First-principles data

crystal	space group	system	functional	magnetization M [Bohr magnetons per atom]	measured
FeI2 (ferrous iodide)	-	atomically thin sheet, bilayer, 0° twist, I over deeper-lying I	rev-vdW-DF2	1.33	-
RhNiCu	P3m1	-	DFT-LDA	0.27	-
Fe2Pt3PdNi2	Pmm2	-	r²SCAN	1.26	-
Cr2Se2Te	-	sheet, two layers, turned 180°, Te over Se	DFT-LDA	1.20	-
MnPtSe2	Pmma	-	HSE	1.05	-
MnCdAsI	P3m1	-	GGA-PBE	1.10	-
EuGe2	P6/mmm	-	PW91	2.35	-
MnS2 (manganese disulfide)	-	atomically thin sheet, 2L, θ = 180°, S atop Mn	r²SCAN	1.00	-
TaVCo6	Cmmm	1/1 superlattice	PW91	0.50	-
Cr2RhCo	Fm-3m	-	GGA-PBE	1.47	-
MnFeNi2Ge2	P-3m1	1/1 superlattice	optB86b-vdW	0.81	-
NbVO4	Cmmm	1/1 superlattice	GGA-PBE	0.30	-
FeBr2 (ferrous bromide)	-	atomically thin sheet, 180°-twisted bilayer, Br-on-Br stacking	rev-vdW-DF2	1.33	-
FeMnB2	Pmc2_1	-	GGA-PBEsol	0.77	FeMnB2 (alloy, Pnma): saturation moment per atom = 0.6816 μB (magnetometry)
L10 NiPd	P4/mmm	1 + 1 superlattice	GGA-PBE	0.53	-
NiClBr	-	sheet, two layers, turned 180°, Cl over Br	MS2	0.67	-
α-ferrous sulphate	-	-	LDA+U	0.67	-
Fe2CuPtNi4	P2/m	1/1 superlattice	GGA-PBEsol	1.06	-
MnFeCo	I4mm	-	r²SCAN	2.37	-
Mn6AgZnN2	P4/mmm	-	GGA-PBE	1.05	-
CoPtNi	P3m1	-	DFT-LDA	0.90	-
Mn2SbAs	P-6m2	3 + 3 superlattice	GGA-PBEsol	1.31	-
Mn6Zn2CN	P4/mmm	-	GGA-PBEsol	0.96	-
VTe2	-	sheet	LDA (VWN)	0.10	-